DFT results

| Compound | Space group | System | Functional | Remark | V/N [Å³ per atom] | experimental value |
|---|---|---|---|---|---|---|
| bcc Sn | Im-3m | - | DFT-PBEsol | - | 26 | Sn (I41/amd): volume = 27.05 Å³/atom (diffraction) |
| rhombohedral tungsten(IV) sulfide | - | at 0.5 GPa | GFN1-xTB (tight binding) | doubtful: it relaxed to a cell whose proportions differ from the given one's by over 8% | 17 | WS2 (R3m) at ambient pressure: volume = 17.74 Å³/atom (diffraction) |
| SiV | Amm2 | - | DFT-PBE | - | 13 | - |
| As2Ga7P4Sb | R3m | [0001] axis strained uniaxially by -1.5% | PET-OMAD-S+D3(BJ) (machine-learned potential) | - | 21 | - |
| Na4O9P2Ti | Cmme | [001] axis strained uniaxially by +2% | DFT-r2SCAN | - | 13 | - |
| MgZn3O4 | P3m1 | - | PET-OMAD-S+D3(BJ) (machine-learned potential) | - | 12 | - |
| Sn3GeO8 | C2/m | +2% biaxial strain in the (001) plane | CHGNet 0.3.0+D3(BJ) (machine-learned potential) | - | 12 | - |
| wurtzite CdS | P63mc | +1% biaxial strain in the (10-10) plane | DFT-PBEsol | - | 25 | unstrained CdS (P63mc): volume = 25.12 Å³/atom (diffraction) |
| HfOS3Zr | Pm | - | MACE-MPA-0 (machine-learned potential) | - | 20 | - |
| AlAsBN | P-6m2 | - | optB88-vdW | - | 17 | - |
| CHfTi | R3m | (0001) biaxial strain, ε = +0.5% | MACE-MPA-0 (machine-learned potential) | - | 15 | - |
| Pt3NiAl4 | R3 | - | EAM (force field) | - | 15 | - |